How well do first-principles methods describe CaMg5(CO3)(PO4)3(OH) (P-1)?

Volume. Calculations give 10.53 Å³/atom with r2SCAN+rVV10. Measurements give 10.72 Å³/atom (diffraction).

Density. Calculations give 3.06 g/cm³ with r2SCAN+rVV10. Measurements give 3.01 g/cm³ (heneuite, calculated from X-ray cell) and 3.016 g/cm³ (heneuite, measured specific gravity).